First-principles data

calcium ruthenium hafnium oxide CaRu$_{2}$HfO$_{6}$ (R32, rhombohedral); revTPSS; magnetic moment per atom 0.20 μB/atom
FeO (Fm-3m); PW91; N(E) within ~0.2 eV of E$_{F}$ 0.674 states/eV per atom; average Fermi velocity 3.039 10⁵ m/s; DOS spin polarization near E$_{F}$ -99.26 %; largest single-site spin moment (m$_{max}$) 3.543 Bohr magnetons; vs measured: ordered moment = 4.03 μB (for Fe, for the composition Fe₀.₉₉O, at 8 K, by neutron diffraction, on a powder)